Ge1 Ni8 Si3 (Imm2, no. 44), 4 GPa by DFT (PBEsol) -> D(E) averaged from about 0.4 eV below to about 0.4 eV above E_F 0.498 states/eV per atom
zinc-blende gallium phosphide by r2SCAN meta-GGA -> crystal density 4.135 g/cm3, average nearest-neighbor distance ⟨d_NN⟩ 2.359 Å, a-axis length 5.449 Å, average distance from the P site to its 4 nearest neighbors 2.359 Å; vs experimental value: density 4.13 g/cm³ (zincblende, 300 K), a = 5.45 Å (zincblende, table headed low temperature)
hexagonal GST (P-3m1, no. 164), +1% axial strain in the [11-20] direction by rev-vdW-DF2 -> strain energy E_s 0.558 meV per atom, tension-positive uniaxial stress 0.616 GPa
hexagonal indium nitride by PET-MAD-S 1.6+D3(BJ) (machine-learned potential) -> elastic modulus C44 48.25 GPa, Poisson's ratio ν_H in the Hill approximation 0.332, Vickers hardness predicted by an empirical model 8.178 GPa, v_L (polycrystal) 5.564 km/s, polycrystalline shear wave velocity 2.793 km/s, Debye temperature derived from elastic moduli 374.8 K; vs experimental value: Knoop hardness 1140 kgf/mm² (wurtzite), Debye temperature 660 K (298 K); InN (P63mc): C44 55 GPa (film, grazing-incidence inelastic x-ray scattering)
W2MoVS8 (Pmm2), -2% uniaxial strain along [001] by GFN1-xTB (tight binding) -> average volume per atom 16.3 A^3/atom
Cd1 O4 Sn1 Zn1 (Pmma, no. 51) by r2SCAN meta-GGA (remark: without LO-TO splitting) -> ω_max(Γ) 697 1/cm
3C-silicon carbide (F-43m, no. 216), -2% (001) biaxial strain by DFT (PBE) (remark: without LO-TO splitting) -> ω_max(Γ) 803 1/cm; vs experimental value: unstrained SiC (3C (zinc blende), F-43m): highest zone-centre phonon 797.5 cm⁻¹ (292 K, FTIR reflectance)
Al6 As1 P5 (R3, no. 146), same cell size and shape as Ga6P5As by HSE06@PBE -> calculated minimum vertical band gap 3.023 eV
Pb1 S1 Se1 Sn1 (Pmm2, no. 25) by DFT (PBEsol) -> bulk modulus B 48 GPa
Br2 Cu3 I1 (P-3m1, no. 164) by DFT-LDA -> min. optical phonon freq. at Γ (imag. as negative) -37.32 1/cm
Ag1 Al5 S8 (F-43m, no. 216), 3 GPa by PBE+D3(BJ) -> average volume per atom 17.6 A^3/atom
GaAlN2 (P3m1), -2.4% biaxial strain in the (0001) plane by DFT (PBE) -> a-axis length 3.095 Å, c lattice constant 5.200 Å, crystal density 4.799 g/cm3, average nearest-neighbor distance ⟨d_NN⟩ 1.901 Å, shortest Al nearest-neighbour distance 1.889 Å, longest center-to-vertex distance in the Al coordination polyhedron 1.899 Å